wolframite InTaO4: calculated and measured properties

Highest zone-center phonon (calculated without LO-TO splitting). Calculations give 796.1 cm⁻¹ with PET-OMAD-S (machine-learned potential), 852.6 cm⁻¹ with HSE12s, 803.9 cm⁻¹ with DFT (PBEsol), 781.4 cm⁻¹ with PET-OMat-S (machine-learned potential), 831 cm⁻¹ with HSE06 hybrid DFT, 835 cm⁻¹ with r2SCANh, 820.4 cm⁻¹ with r2SCAN meta-GGA, 779.5 cm⁻¹ with DFT (PBE) and 741.5 cm⁻¹ with CHGNet 0.3.0 (machine-learned potential). Experiment gives 829 cm⁻¹ (powder, Raman scattering).

Volume. Calculations give 12.35 Å³/atom with LAK, 12.48 Å³/atom with DFT (PBE), 12.23 Å³/atom with optB86b-vdW, 12.29 Å³/atom with revPBE+D3, 12.4 Å³/atom with MS-B86bl, 12.09 Å³/atom with r2SCAN meta-GGA, 12.33 Å³/atom with MACE-MPA-0+D3(BJ) (machine-learned potential), 12.17 Å³/atom with MS0, 12.16 Å³/atom with PBEsol, at 300 K with vibrations, on the crystal relaxed again in that, 12.57 Å³/atom with PW91, 12.11 Å³/atom with DFT (PBEsol), 11.73 Å³/atom with DFT-LDA, 12.35 Å³/atom with optB88-vdW and 12.06 Å³/atom with HSE06 hybrid DFT. Experiment gives 11.98 Å³/atom (diffraction).

Bulk modulus. Calculations give 175.3 GPa with PET-OMAD-S (machine-learned potential), 192 GPa with r2SCAN+D3, 155 GPa with vdW-DF2, 192 GPa with HSE06 hybrid DFT, 175 GPa with rev-vdW-DF2, 193 GPa with PBE0, 169 GPa with rVV10, 181.1 GPa with DFT (PBEsol), 190 GPa with r2SCAN meta-GGA, 163 GPa with BEEF-vdW, 206 GPa with r2SCAN0, 187 GPa with LAK, 168 GPa with DFT (PBE) and 193 GPa with DFT-LDA. Measurements give 179 GPa (wolframite).